Simulation summary

Crystal & Case & Method & Volume [Å^3/atom] & experimental value \\
\hline
2H-tantalum disulphide & at a pressure of 3 GPa & PBE+rVV10L & 18.6 & TaS2 (P63/mmc) at ambient pressure: volume = 19.18 Å³/atom (diffraction) \\